First-principles data

Crystal	Symmetry	Case	measured	Method	Computed E_gap [eV]
4H-SiC	-	-	band gap = 3.2 eV (4H, 298 K)	HSEsol	3.1
Pb7S6Se	C2/m	(100) surface, 8.6 Å film	-	HSE06@PBE	1.2
Pd₄AsP₃Br₄	P1, #1	-	-	LAK	0.2
C	Fd-3m	-	band gap = 5.47 eV (diamond II)	PBE+D3(BJ)	4.2
wurtzite InP	P63mc	(10-10) surface, 10.7 Å film	InP (P63mc): band gap = 1.42 eV (nanostructure, 300 K, photoluminescence)	HSE06@PBE	1.8
AlGa₂N₃	Cmc2₁, #36	-	AlGa2N3 (alloy, P63mc): band gap = 4.09 eV (film, photoluminescence peak)	HSE06@PBE	4.0
Sc2BiAlO6	R-3	-	-	revPBE	2.9
InGaS₃(11-20) slab	R3c, #161	d_slab = 9.5 Å	bulk InGaS3 (P61): band gap = 2.73 eV (imaging spectroscopic ellipsometry)	r²SCAN+D3(BJ)-ATM	1.5
CdBiS₂Br	C2/m, #12	-	-	DFT-PBEsol	1.7
Zn₃CdO₄	P-43m, #215	-	Zn3CdO4 (alloy, P63mc): band gap = 2.46 eV (film, near-band-edge luminescence)	AM05	0.5
β-HgS(110) slab	-	d_slab = 16.6 Å	HgS (F-43m): optical gap = 0.54 eV (film, absorption edge from transmission and reflection)	DFT-PBEsol	0.2
InGaS₂	P3m1, #156	nanosheet, 1 ML	-	DFT-HSE06	3.0
GaBO₂S(010) slab	Ima2, #46	d_slab = 18.0 Å	-	DFT-PBE	1.2
TiO₂(B)	-	-	band gap = 3.0 eV (TiO2 (B), n-type)	HSE03	4.0
Ga2AsSb	P3m1	-	GaAs0.5Sb0.5 (alloy, F-43m): band gap = 0.81 eV	PBEsol+D3(BJ)	0.0
TaSi₂(001) slab	I4/mmm, #139	d_slab = 16.3 Å	bulk TaSi2 (P6222): band gap = 0 eV (a metal, no gap)	RPBE	0.0
Pd₂Pt₂Te₃SeS₄	-	nanosheet	-	DFT-PBEsol	1.1
rock-salt TiN(001) slab	Fm-3m, #225	d_slab = 19.1 Å	bulk TiN (rock-salt (B1), Fm-3m): band gap = 0 eV (a metal, no gap)	WC	0.0
Ta3HfTi4Si8	Pmm2	-	-	DFT-PBE	0.0
WMo₃(010) slab	Cmmm, #65	d_slab = 6.7 Å	-	WC	0.0
Sn₃SSe₅	Cm, #8	nanosheet, 1 ML	bulk Sn3SSe5 (alloy, P-3m1): optical gap = 1.41 eV (300 K, piezoreflectance)	DFT (LDA)	0.7
Al₄PAsSb₂(010) slab	Cm, #8	d_slab = 8.3 Å	-	DFT-HSE06	1.6
LiSi₂N₃(110) slab	Cmc2₁, #36	d_slab = 13.8 Å	bulk LiSi2N3 (Cmc21): optical gap = 6.4 eV (the energy of exciton creation, at an unstated temperature, by diffuse reflectance)	HSE06@PBE	5.0
Hf₂PtCu	-	thin film exposing the (110) face, with a thickness of about 9 Å	-	DFT-PBEsol	0.0
Zn₄S₃Te	P3m1, #156	-	-	PBE0@PBE	1.9
Na₄ZrSnSe₆	P1, #1	-	-	HSE06@PBE	1.3
Sr₂TiSnO₆(100) slab	I4/m, #87	d_slab = 11.2 Å	-	HSEsol	4.2
BiSb(11-20) slab	R3m, #160	d_slab = 6.7 Å	-	DFT-PBE	0.3
Ge₂SSe	Pmc2₁, #26	nanosheet, 1 ML	bulk Ge2SSe (alloy, Pnma): band gap = 1.28 eV (optical absorption)	HSE06@PBE	1.8
Ni₂GeSi(110) slab	Pmm2, #25	d_slab = 6.9 Å	-	DFT (LDA)	0.0
hafnon (HfSiO₄)	-	(110) surface, d_slab = 9.3 Å	bulk HfSiO4 (amorphous): band gap = 6.0 eV	DFT (LDA)	4.4
Sb₃GaSeS₃Te₂	Cm, #8	-	-	HSE06@PBE	0.7